{"formula": "Si", "sg": "Pm-3m", "case": "started as R-3m", "measured": "Si (Fd-3m): volume = 20.02 Å³/atom (298 K, diffraction)", "xc": "optB88-vdW", "atomic volume [Å³/atom]": 17.0}